First-principles data

Pb3HgSeTe3 (space group Amm2) by PBE => V/N 34.7 Å³ per atom
orthorhombic Al₅P₃As₂ (space group Imm2, #44) by PET-MAD-S 1.6 (machine-learned potential) => V/N 21.5 Å³ per atom
cubic Te (space group Pm3̄m, #221) by RPBE => V/N 33.6 Å³ per atom; vs observed: Te (P3221): volume = 33.77 Å³/atom (diffraction)
orthorhombic CoNiB₂ (space group Amm2, #38) by PET-OMat-S (machine-learned potential) => V/N 7.9 Å³ per atom
NaCl-type SnS by LDA => V/N 22.9 Å³ per atom; vs observed: volume = 24.39 Å³/atom (diffraction)
orthorhombic HfVO₄ (space group Cmmm, #65) by SevenNet-l3i5 (machine-learned potential) => V/N 11.5 Å³ per atom
α-RbAlF₄ (space group P4/mbm, #127) by PBE => V/N 14.6 Å³ per atom; vs observed: volume = 13.84 Å³/atom (diffraction)
cubic AgSe (space group F4̄3m, #216) by PBE => V/N 26.5 Å³ per atom